Calculated properties

Bi₆IO₁₂ in R-3 by r2SCAN+rVV10 (remark: the magnetic order is undecided) -> largest atomic moment 0.11 μB, magnetisation 0.04 T
Mn₃Zn₁₁ in Cmmm by r²SCAN -> largest atomic moment 3.57 μB, magnetisation 0.00 T, size of the spin polarisation at Fermi level 0.00 %, lead of parallel spins over the best other order -33 meV per magnetic atom
wilkmanite (trinickel tetraselenide) by r²SCAN -> largest atomic moment 0.88 μB, magnetisation 0.04 T, size of the spin polarisation at Fermi level 41 %
double perovskite Gd₂ZnTiO₆ by r2SCAN+U -> largest atomic moment 6.85 μB, magnetisation 0.00 T, lead of parallel spins over the best other order -2 meV per magnetic atom
Ta₂MnFe₃ in P6₃/mmc by r²SCAN -> largest atomic moment 2.60 μB, magnetisation 0.30 T, size of the spin polarisation at Fermi level 1 %, lead of parallel spins over the best other order -25 meV per magnetic atom
Mg₆ZnMnO₈ in P4/mmm by r2SCAN+U -> largest atomic moment 4.14 μB, magnetisation 0.00 T, lead of parallel spins over the best other order -55 meV per magnetic atom
Mn₃Co₃Ga₂ in Pmmm by r²SCAN -> largest atomic moment 3.58 μB, magnetisation 1.75 T, size of the spin polarisation at Fermi level 20 %, lead of parallel spins over the best other order 4 meV per magnetic atom
Zr₃C₂H in P-3m1 by r²SCAN (remark: the magnetic order is undecided) -> largest atomic moment 0.09 μB, magnetisation 0.09 T, size of the spin polarisation at Fermi level 50 %
Y₅Al₂Te₂ in Cmce by r²SCAN -> largest atomic moment 0.38 μB, magnetisation 0.14 T, size of the spin polarisation at Fermi level 57 %, lead of parallel spins over the best other order 11 meV per magnetic atom
V₂Si₂O₇ in Fd-3m by r2SCAN+rVV10 (remark: the magnetic order is undecided) -> largest atomic moment 1.56 μB, magnetisation 0.50 T, lead of parallel spins over the best other order 0.0 meV per magnetic atom
Li₄Ni(AsO₄)₂ in P2₁/c by r2SCAN+U (remark: the magnetic order is undecided) -> largest atomic moment 1.68 μB, magnetisation 0.13 T, lead of parallel spins over the best other order 0.0 meV per magnetic atom
Sc7Ru2Te2 in Imm2 by r²SCAN (remark: the magnetic order is undecided) -> largest atomic moment 0.38 μB, magnetisation 0.00 T, size of the spin polarisation at Fermi level 0.00 %, lead of parallel spins over the best other order -2 meV per magnetic atom
TaMo₂O₆ in P4₂/mnm by r2SCAN+rVV10 -> largest atomic moment 0.98 μB, magnetisation 0.00 T, size of the spin polarisation at Fermi level 0.00 %, lead of parallel spins over the best other order -82 meV per magnetic atom
V₂RuGe in Ama2 by r²SCAN -> largest atomic moment 0.47 μB, magnetisation 0.00 T, size of the spin polarisation at Fermi level 0.00 %, lead of parallel spins over the best other order -5 meV per magnetic atom
K3MoO4 in Pmn21 by r2SCANh (remark: the magnetic order is undecided) -> largest atomic moment 0.36 μB, magnetisation 0.00 T, lead of parallel spins over the best other order 0.0 meV per magnetic atom
MnIrO₄ in Cmmm by r²SCAN -> largest atomic moment 2.71 μB, magnetisation 0.40 T, size of the spin polarisation at Fermi level 65 %, lead of parallel spins over the best other order 17 meV per magnetic atom
NbCoRu₂ in Amm2 by r²SCAN -> largest atomic moment 1.55 μB, magnetisation 0.00 T, size of the spin polarisation at Fermi level 0.00 %, lead of parallel spins over the best other order -43 meV per magnetic atom
Sr2PtN2 in I4/mmm by r²SCAN -> largest atomic moment 0.50 μB, magnetisation 0.00 T, lead of parallel spins over the best other order -80 meV per magnetic atom
TiFeCoSi in F-43m by r²SCAN -> largest atomic moment 1.18 μB, magnetisation 0.00 T, size of the spin polarisation at Fermi level 0.00 %, lead of parallel spins over the best other order -32 meV per magnetic atom [observed: saturation moment per atom = 0.3108 μB (magnetometry)]
Cu₂FeF₉ in P-3m1 by r2SCAN+U -> largest atomic moment 3.95 μB, magnetisation 0.00 T, lead of parallel spins over the best other order -394 meV per magnetic atom
Zr4FePt in I422 by r²SCAN -> largest atomic moment 2.56 μB, magnetisation 0.22 T, size of the spin polarisation at Fermi level 22 %, lead of parallel spins over the best other order 11 meV per magnetic atom
Ba₅Cr₅O₁₄ in P-3m1 by r²SCAN -> largest atomic moment 2.26 μB, magnetisation 0.00 T, lead of parallel spins over the best other order -83 meV per magnetic atom [observed: ordered moment = 1.4 μB (5-layer polytype, for Cr, 5 K, neutron powder diffraction)]
Hf₃Co₈Ga in R3m by r²SCAN -> largest atomic moment 1.48 μB, magnetisation 0.68 T, size of the spin polarisation at Fermi level 57 %, lead of parallel spins over the best other order 45 meV per magnetic atom
LiPu₄Ir₃ in Im-3m by r²SCAN -> largest atomic moment 4.81 μB, magnetisation 1.42 T, size of the spin polarisation at Fermi level 1 %, lead of parallel spins over the best other order 75 meV per magnetic atom